First-principles data

When ordered Sn0.5Ge0.5Se2 (space group I-4, tetragonal) (-0.75% biaxial strain in the (001) plane) is calculated with GGA-PBE, the lowest optical phonon at the zone centre (negative if imaginary) is 40.58 cm⁻¹, the mean electronic relative permittivity is 7.081 and the long-wavelength refractive index (mean over directions) is 2.661.

When ordered Ta0.5Nb0.5P (space group Imm2, orthorhombic) (+4.5% uniaxial strain along [010]) is calculated with GGA-PBEsol, the calculated band gap is 0.0 eV.

We ran PBEsol0 on Sc2Cd3SnO8 (space group Cm, monoclinic) and found that its calculated smallest direct gap is 3.223 eV.

We ran LDA on ordered Cd0.875Zn0.125S (space group P3m1, trigonal) (+1.6% biaxial strain in the (11-20) plane) and found that its electron effective mass is 0.10 m_e.

When VNb2TaO8 (space group Cmm2, orthorhombic) (-0.5% biaxial strain in the (001) plane) is calculated with PET-OMat-S (machine-learned potential), the volume is 12 Å³/atom.

We ran LDA on BiAs3SeTe5 (space group Cm, monoclinic) and found that its volume is 28 Å³/atom.

We ran GGA-PBE on VNi2Pb (space group Fm-3m, cubic) and found that its calculated band gap is 0.0 eV.

When CePtSi2 (space group Cmcm, orthorhombic) (-0.5% biaxial strain in the (100) plane) is calculated with GGA-PBE, the volume is 19 Å³/atom. Measurements on unstrained CePtSi2 (Cmcm) find a volume of 18.99 Å³/atom (diffraction).

We ran WC on ZrHfO4 (space group P-4m2) (+2% biaxial strain in the (001) plane) and found that its calculated smallest direct gap is 3.925 eV.

We ran MACE-MPA-0 (machine-learned potential) on Na2Li2OSe (space group R3m, rhombohedral) and found that its formation energy is -1.2 eV/atom.

We ran TPSS on In2NAs (space group P-4m2, tetragonal) and found that its calculated band gap is 0.0 eV.

When ScInGaN3 (space group P3m1, trigonal) is calculated with PBE0, the calculated smallest direct gap is 3.502 eV.

We ran PBE+U on TlMnFeF6 (space group C2/c, monoclinic) and found that its formation energy is -2.7 eV/atom.

When TaTiCN (space group P4/mmm, tetragonal) is calculated with PET-MAD-S 1.6 (machine-learned potential), the shear modulus (Hill average) is 165.3 GPa, the Young's modulus (Hill average) is 412.9 GPa, the elastic constant C11 is 468.2 GPa, the elastic constant C12 is 253.1 GPa, the elastic constant C13 is 95.50 GPa and the elastic constant C33 is 637.9 GPa.

When 4H-SiC (space group P63mc) (at 15 GPa) is calculated with vdW-DF, the volume is 10 Å³/atom. As measured, SiC (R3m) at ambient pressure has a volume of 10.36 Å³/atom (diffraction).

We ran rSCAN on SnO2 (space group P3221, trigonal) (remark: doubtful: it includes the strain energy of another functional's geometry) and found that its energy relative to the C2221 structure is -60.14 meV/atom.